DFT results

Formula	Space group	System	Functional	Remark	Result	observed
NiCuAl	#38	-	DFT-PBEsol	-	bulk modulus K 134 GPa	-
InGeI2Br	#8	-	DFT (r2SCAN)	-	theoretical minimum direct band gap 1.755 eV	-
BaHfN2	#129	-	TPSS	-	formation energy from the elements -1.41 eV/atom	-
Cs2AgCl	#160	-	DFT-PBEsol	-	mean atomic volume 45.4 A^3/atom	-
lithium cyanide (LiCN)	#160	-	evGW0@PBEsol	-	theoretical energy gap 8.92 eV	-
Sr2SnAgN	#123	-	DFT (LDA)	-	mean atomic volume 23.2 A^3/atom	-
SnHgS2	#160	-	DFT (r2SCAN)	without LO-TO splitting	highest-frequency Γ mode without LO–TO splitting 287 1/cm	-
HgO	P3221	+1.6% uniaxial strain along [0001]	r2SCAN+D4	-	mean atomic volume 16.5 A^3/atom	unstrained HgO (Imm2): volume = 16.13 Å³/atom (diffraction)
LiCo2GaO4	I-42m	-	WC	-	magnetization M 0.00 μB/atom	-
ordered Sc4ZrZn0.5Hg0.5	#139	-	hybrid DFT (HSE06)	-	frequency of the lowest Γ-point optical mode (negative values denote imaginary frequencies) 60.85 1/cm	-
Ta8Pd	#139	-	DFT (r2SCAN)	-	frequency of the lowest Γ-point optical mode (negative values denote imaginary frequencies) 90.70 1/cm	-
BaCu2SiS4	#121	-	DFT-PBEsol	-	hole conductivity effective mass (directional harmonic mean) 0.787 mₑ; Hill shear modulus 19.31 GPa; VRH-averaged elastic modulus E 52.92 GPa; C11 101.4 GPa; C12 79.85 GPa	-
W2Ru3Ir3	#187	-	hybrid DFT (HSE06)	-	theoretical energy gap 0.00 eV	-
Ca6SnO8	Fm-3m	-	DFT-PBEsol	-	electron band mass 0.41 mₑ	-
BaGa2Se2Te2	#66	-	hybrid DFT (HSE06)	-	frequency of the lowest Γ-point optical mode (negative values denote imaginary frequencies) 30.70 1/cm	-
SnTi2O	Cmmm	-	OFR2	-	mean atomic volume 15.5 A^3/atom	-
MgZrTiO5	#36	at 2 GPa	DFT (r2SCAN)	-	mean atomic volume 12.3 A^3/atom	-
SrCaZnAs2	#36	-	hybrid DFT (HSE06)	-	a-axis length 4.285 Å; unit-cell parameter b 16.67 Å; c-axis length 7.088 Å; density 4.500 g/cc; average distance from each atom to its closest neighbor 2.755 Å; minimum first-shell coordination distance d_min of As 2.543 Å	-
CaLaZn4	F-43m	-	DFT (LDA)	-	formation energy from the elements -0.29 eV/atom	-
L12 TiIr3	-	at 2 GPa	hybrid DFT (HSE06)	without LO-TO splitting	highest-frequency Γ mode without LO–TO splitting 210 1/cm	-
LaAg2InO4	#164	-	DSH	-	theoretical energy gap 2.57 eV	-
Pd6In3Tl2Ga	Cmmm	-	r2SCAN+SOC	-	mean atomic volume 17.6 A^3/atom	-
In6Te5S	#8	-	rVV10	-	bulk modulus K 23 GPa	-
AuAlSe2	I-42d	-	N12	-	mean atomic volume 23.9 A^3/atom	-